Calculated properties

Compound	Symmetry	System	Theory	Remark	Result	experimental value
Au<sub>2</sub>Nb<sub>2</sub>S<sub>5</sub>Se	No. 8	-	SevenNet-0 (machine-learned potential)	-	lowest optical phonon at the zone centre (negative if imaginary) -37.88 cm⁻¹	-
AgCu	No. 11	ε_[001] = -1.5%, uniaxial	r2SCAN meta-GGA	-	density of states within about 0.2 eV of the Fermi level 0.301 states/eV per atom; energy relative to the unstrained cell 0.975 meV/atom; uniaxial stress, positive in tension -1.179 GPa	-
BeHg<sub>2</sub>S<sub>5</sub>Zn<sub>2</sub>	No. 20	-	HSE06 hybrid DFT	-	theoretical smallest direct gap 1.779 eV	-
BaAgPS4	I-4	-	BLYP	doubtful: it includes the strain energy of another functional's geometry	formation energy -0.80 eV/atom	-
chalcopyrite magnesium silicon arsenide	No. 122	shear strain of +1.5% between the [100] and [001] directions	TASK	-	onset of strong absorption (10 per μm) 3.331 eV; reflectance at 589 nm 23.73 %; refractive index at 589 nm 2.899; extinction coefficient at 589 nm 0.000; refractive index at 193 nm 1.896; extinction coefficient at 193 nm 2.462	-
CaMgPt<sub>4</sub>	No. 216	-	r2SCAN meta-GGA	-	density of states within about 0.2 eV of the Fermi level 0.749 states/eV per atom	-
CrCuS<sub>3</sub>Sr	No. 11	parallel spin alignment	vdW-DF2	-	magnetic moment 0.50 μB/atom	-
Ge<sub>2</sub>Mg	No. 166	-	HSE06 hybrid DFT	-	theoretical band gap 0.00 eV	-
FePdPt<sub>6</sub>	No. 123	-	MACE-MPA-0 (machine-learned potential)	-	shear modulus (Hill average) 75.83 GPa; Young's modulus (Hill average) 205.7 GPa; elastic constant C11 303.6 GPa; elastic constant C12 204.6 GPa; elastic constant C13 203.8 GPa; elastic constant C33 313.9 GPa	-
ilmenite-type magnesium metagermanate	-	ε_[1-100] = -1.5%, uniaxial	optPBE-vdW	-	theoretical smallest direct gap 3.870 eV	unstrained MgGeO3 (Pbca): optical gap = 5.68 eV (polycrystal, 295 K, diffuse reflectance)
CoNi3Si2	P-6m2	-	DFT (PBEsol)	-	formation energy -0.56 eV/atom	-
Mn3Fe2Co2	Fmmm	+0.8% uniaxial strain along [001]	r2SCAN meta-GGA	-	density of states within about 0.2 eV of the Fermi level 0.623 states/eV per atom; spin polarisation near the Fermi level -52.29 %; largest spin moment on one atom 3.682 μB; energy relative to the unstrained cell 0.519 meV/atom; uniaxial stress, positive in tension 1.612 GPa	-
CoHf<sub>4</sub>Ru<sub>3</sub>	No. 47	under biaxial strain of +0.5% in the (001) plane	DFT-LDA	-	density of states within about 0.2 eV of the Fermi level 0.598 states/eV per atom; largest spin moment on one atom 0.000 μB	-
CsGeO6Cl	P312	-	HSE06 hybrid DFT	-	theoretical smallest direct gap 4.397 eV	-
HgS<sub>4</sub>Zn<sub>3</sub>	No. 156	under biaxial strain of -1% in the (0001) plane	HSE06 hybrid DFT	-	electron effective mass 0.18 m_e	-
CrO<sub>6</sub>RbTe	No. 149	at a pressure of 15 GPa	mBJ	-	magnetic moment 0.11 μB/atom	-